Computed values

| formula | symmetry | case | theory | average volume per atom [Å^3/atom] | lab value |
|---|---|---|---|---|---|
| tetragonal In3WTi4 | P4/mmm | - | PET-OMat-S (machine-learned potential) | 18.7 | - |
| monoclinic ZnPb2S3 | C2/m | - | AM05 | 23.0 | - |
| chalcopyrite zinc tin arsenide | I-42d | -2.4% uniaxial strain along [001] | PBEsol+U | 24.6 | unstrained ZnSnAs2 (I-42d): volume = 25.04 Å³/atom (diffraction) |
| hexagonal molybdenum monoarsenide | P63/mmc | - | r²SCAN-L | 16.4 | - |
| orthorhombic HgTi | Pmma | - | r2SCAN meta-GGA | 18.6 | HgTi (P4/mmm): volume = 18.29 Å³/atom (diffraction) |
| hexagonal In2N | P63mc | - | PET-OMAD-S (machine-learned potential) | 17.2 | - |
| tetragonal Gd2AsO2 | I4/mmm | - | r2SCAN meta-GGA | 18.8 | - |
| tetragonal Ru2TaSi | P4/mmm | - | GGA-PBEsol | 13.8 | - |
| monoclinic BiYK2SeS3 | Pm | - | GGA-PBEsol | 26.6 | - |
| CaY2S3O | Cm | - | DFT-LDA | 21.5 | - |
| cubic ordered Hf0.5Zr0.5Zn | Fm-3m | - | vdW-DF-cx | 17.6 | - |
| cubic MgCa3Se4 | P-43m | - | PET-OMAD-S (machine-learned potential) | 32.2 | - |
| cubic GaNiRhSc | F-43m | - | r2SCAN meta-GGA | 14.2 | - |
| InNiBi | F-43m | - | SOGGA | 21.0 | - |
| NaAlAsH | P63mc | -2% uniaxial strain along [11-20] | r2SCAN meta-GGA | 18.4 | - |
| monoclinic ordered Ta0.5Nb0.5Pd2 | C2/m | - | GGA-PBEsol | 15.3 | - |
| RbScHgBr6 | P312 | - | GGA-PBEsol | 35.9 | - |
| monoclinic Ag2Pt3Pd3 | P2/m | - | vdW-DF2 | 17.7 | - |
| Zn3AgAl2 | Pm | - | GGA-PBEsol | 15.4 | - |
| orthorhombic CClN | Pmmn | at 6 GPa | rVV10 | 14.8 | CClN (Pmmn) at ambient pressure: volume = 21.63 Å³/atom (diffraction) |
| orthorhombic AgPdSrGe2 | F222 | - | r2SCAN meta-GGA | 20.6 | - |
| rhombohedral Tl2LaKI6 | R3 | - | r2SCAN meta-GGA | 49.4 | - |
| InGa2N3 | Imm2 | -1% biaxial strain in the (100) plane | GAM | 13.3 | - |
| monoclinic GaTa | P21/m | - | PET-MAD-S 1.6 (machine-learned potential) | 16.3 | - |